Computed values

Formula & Symmetry & Case & Method & Remark & Elastic Debye temperature [K] & experiment \\
\hline
In7AlN7As & Pm & - & PET-OMat-S (machine-learned potential) & - & 350.5 & - \\
ordered CuIn0.5Al0.5Te2 & I-4 & - & PBE+D3 & - & 208.0 & - \\
ordered ScGa0.5Al0.5O3 & P-6m2 & - & LDA & - & 714.9 & - \\
hcp Pd & - & - & PBE & - & 245.9 & Pd (phase not stated): Debye temperature = 274 K (calorimetric, from low-temperature heat capacity) \\
ordered Ga0.5Al0.5P & R3m & in the GaAlAs2 lattice & r2SCAN & - & 472.6 & - \\
NbWMo2 & Fm-3m & - & PBE & - & 400.6 & - \\
InBP2 & R3m & - & r2SCAN & - & 436.0 & - \\
Ta2O5 & Pmmn & - & PBEsol & - & 389.9 & - \\
In4Al2As3Sb3 & C2 & - & MACE-MPA-0 (machine-learned potential) & - & 219.6 & - \\
Ge3Si3N8 & C2 & - & PET-OMat-S (machine-learned potential) & - & 790.0 & - \\
CuPt-ordered Ga0.5Al0.5As & - & - & PET-OMat-S (machine-learned potential) & - & 348.1 & - \\
Mn-Fe-Pt-Al compound MnFePtAl & F-43m & - & PBEsol & - & 400.3 & - \\
BC8 Si & - & - & LDA & doubtful & 639.4 & Debye temperature = 517 K (polycrystal, calorimetric, low-temperature heat capacity) \\
ordered Mg0.75Zn0.25Se & R-3m & - & PBEsol & - & 358.8 & - \\
LuGaO3 (lutetium gallium oxide) & R3c & - & LDA & - & 428.4 & - \\
NbP (niobium phosphide) & P-6m2 & - & SevenNet-l3i5 (machine-learned potential) & - & 578.0 & - \\
B1 InN & - & - & PBE+D4 & - & 494.3 & InN (P63mc): Debye temperature = 674 K (300 K) \\
CdSnAs2 & P-4m2 & - & LDA & - & 225.7 & CdSnAs2 (chalcopyrite, I-42d): Debye temperature = 234 K (calorimetric, 0 K value, low-temperature specific heat) \\
Ni & - & - & PBE & - & 484.9 & Debye temperature = 390 K (bulk value) \\
Ga2AlAsSb2 & Imm2 & - & PBE & - & 278.5 & - \\
La-Ga compound LaGa2 & P6/mmm & - & PW91 & - & 322.3 & - \\
Pb2AlTaO6 (lead aluminum tantalum oxide) & P4/mmm & - & PBE & - & 466.2 & - \\
HfNbC2 & P4/mmm & - & r2SCAN & - & 640.9 & - \\
B2 MgAg & Pm-3m & - & PBEsol & - & 289.5 & - \\
ordered InAs0.75Sb0.25 & Amm2 & - & PBEsol & doubtful & 221.3 & - \\
ordered In0.5Al0.5P0.5Sb0.5 & Pmm2 & - & MACE-MPA-0 (machine-learned potential) & - & 266.6 & - \\
In6P2AsSb3 & Pmm2 & - & r2SCAN & - & 232.4 & - \\
L12 FeNi3 & Pm-3m & - & PBEsol & - & 521.8 & FeNi3 (phase not stated): Debye temperature = 400 K (calorimetric, approximate value, specific heat) \\
Ni-Ag compound NiAg & P4/mmm & - & PBE & - & 295.3 & - \\
AgGeF6 & P-1 & - & LDA & doubtful & 215.8 & - \\
Sn2PbSi & R3m & - & PBE & - & 191.8 & - \\
MoZrCN & P4/mmm & in the HfZrCN lattice & r2SCAN & - & 624.8 & - \\